Computed values

cubic trilithium antimonide, +1.8% shear strain between [001] and [110] | GW (G0W0 from LDA) | calculated direct gap Eg,dir 3.085 eV [expt.: Li3Sb (Fm-3m): smallest direct gap = 3.1 eV (film, optical)]
zinc-blende ZnO, +3% biaxial strain in the (111) plane | HSE06@PBE | calculated direct gap Eg,dir 2.286 eV [expt.: unstrained ZnO (zinc blende, F-43m): band gap = 3.27 eV]
antifluorite dipotassium monoxide (space group Fm-3m) | GLLB-SC | calculated direct gap Eg,dir 6.274 eV
fluorite cadmium difluoride | GW (G0W0 from PBE) | calculated direct gap Eg,dir 6.170 eV [expt.: smallest direct gap = 8.4 eV]
aluminium antimonide (AlSb) | HSE06@PBE | calculated direct gap Eg,dir 2.248 eV [expt.: smallest direct gap = 2.3 eV (zincblende, 295 K, critical point E0, electroreflectance)]
HfNiGe (space group F-43m) | PBE0 | calculated direct gap Eg,dir 2.453 eV
rock-salt barium monoselenide, +1% biaxial strain in the (001) plane | GW (G0W0 from PBE) | calculated direct gap Eg,dir 3.344 eV [expt.: unstrained BaSe (NaCl type, Fm-3m): smallest direct gap = 3.66 eV (single crystal, 2 K, direct gap at X point)]
magnesium monosulfide (MgS) (space group Fm-3m), on the lattice of MgSe | WC | calculated direct gap Eg,dir 2.643 eV